formula & space group & case & method & cell volume per atom [Å³/atom] & measured \\
\hline
zinc-blende Sn0.5Ge0.5 & - & +1% strain applied along the [111] axis & CHGNet 0.3.0 (machine-learned potential) & 30.3 & - \\
ZrSiO4 & I41/amd & -1.5% uniaxial strain along [110] & GGA-PBE & 11.2 & unstrained ZrSiO4 (I41/amd): volume = 10.94 Å³/atom (diffraction) \\
Pb5HgSe5Te & P3m1 & - & LDA & 33.2 & - \\
ordered AlP0.5Sb0.5 & P-4m2 & +1.2% strain applied along the [100] axis & GGA-PBE & 25.3 & - \\
Gd2O3 (gadolinium oxide) & P-4m2 & - & AM05+U & 16.2 & Gd2O3 (Ia-3): volume = 15.70 Å³/atom (diffraction) \\
β-Zr2N2S & - & +1.5% strain applied along the [1-100] axis & LDA & 14.0 & unstrained Zr2N2S (P63/mmc): volume = 14.47 Å³/atom (diffraction) \\
MgO2 (magnesium peroxide) & Fm-3m & - & MACE-MPA-0 (machine-learned potential) & 11.2 & - \\
Ni-Cd-Bi compound NiCdBi8 & C222 & - & PET-OMat-S (machine-learned potential) & 30.1 & - \\
Cd3B2Sn3C2 & P-6m2 & +0.8% biaxial strain in the (0001) plane & GGA-PBE & 18.5 & - \\
In3BN4 & Pm & - & GFN1-xTB (tight binding) & 14.3 & - \\
Ge2BiGaTe5 & P3m1 & - & r²SCAN+rVV10 & 28.9 & - \\
Y2Sc4InN7 (yttrium scandium indium nitride) & R3m & - & GGA-PBE & 12.6 & - \\
ordered Cd0.4Zn0.6Se0.2Te0.8 & R3m & -0.8% strain applied along the [1-100] axis & Stillinger-Weber (force field) & 29.2 & - \\
PbAl2ZrO6 & R32 & - & SevenNet-l3i5 (machine-learned potential) & 10.7 & - \\
3R-tungsten disulfide & - & - & PET-OMAD-S+D3(BJ) (machine-learned potential) & 16.5 & volume = 17.74 Å³/atom (diffraction) \\
ordered In0.25Ga0.25Al0.5Sb & P3m1 & P3m1-type order, 30% pairs of dissimilar atoms & MACE-MPA-0 (machine-learned potential) & 31.4 & - \\
TiNbB4 & P6/mmm & - & WC & 8.8 & - \\
Ga3AlN2AsP & Cm & - & LDA & 15.3 & - \\
Ti5Cr2N7 (titanium chromium nitride) & C2/m & C2/m-type order, 33% pairs of dissimilar atoms & SevenNet-0 (machine-learned potential) & 9.5 & - \\
ordered Mg0.6Zn0.4O & R-3m & under 8 GPa pressure & GGA-PBE & 9.4 & - \\
Co2PCl & R3m & - & rev-vdW-DF2 & 16.5 & - \\
h-scandium nitride & P63/mmc & - & LDA & 12.8 & ScN (Fm-3m): volume = 10.94 Å³/atom (diffraction) \\
NiPdGe2 (nickel palladium germanide) & Pmn21 & -1.5% (001) biaxial strain & LDA & 14.1 & - \\
Mo (molybdenum) & Im-3m & - & PET-OMat-S (machine-learned potential) & 15.8 & volume = 15.57 Å³/atom (diffraction) \\
TaMoSe4 (tantalum molybdenum selenide) & P-6m2 & - & r²SCAN+D3(BJ) & 21.2 & - \\
Fe-Co compound Fe3Co & Pm-3m & - & EAM (force field) & 11.6 & - \\
CsAgPb2I6 & P4/mmm & - & PET-OMAD-S (machine-learned potential) & 46.5 & - \\
ZrTaVSi6 (zirconium tantalum vanadium silicide) & P2 & - & r²SCAN & 14.5 & - \\
ordered InSe0.75S0.25 & P3m1 & - & r²SCAN+D4 & 29.0 & - \\
CsCl-type cesium auride & - & - & PBE+D3(BJ) & 34.8 & volume = 38.60 Å³/atom (293 K, diffraction) \\
G-phase Mg6Ni16Si7 & - & - & GGA-PBE & 12.4 & - \\
Ga2TeSe & P-6m2 & - & r²SCAN+D3(BJ) & 27.5 & - \\